[r2SCAN] monoclinic SrMg7Zn56O64 (space group Cm, No. 8): atomic volume = 11.9 Å3/atom
[r2SCAN] triclinic Cu16Ga15CrSe24S8 (space group P1, No. 1): atomic volume = 20.9 Å3/atom
[r2SCAN] orthorhombic NaOH: atomic volume = 10.5 Å3/atom [experiment: NaOH (P21/m): volume = 10.98 Å³/atom (diffraction)]
[r2SCAN+rVV10] orthorhombic GeS2F12 (space group Pnnm, No. 58): atomic volume = 13.9 Å3/atom
[HSE06] GaAlTe2Se (space group Cc): atomic volume = 29.8 Å3/atom
[r2SCAN] trigonal Ca2H3Br (space group P-3m1, No. 164): atomic volume = 15.0 Å3/atom
[r2SCAN] La2AuZn3 (space group Fmmm): atomic volume = 23.0 Å3/atom
[r2SCAN+rVV10] rhombohedral K4CdCl6 (space group R-3c, No. 167): atomic volume = 27.8 Å3/atom [experiment: volume = 28.19 Å³/atom (diffraction)]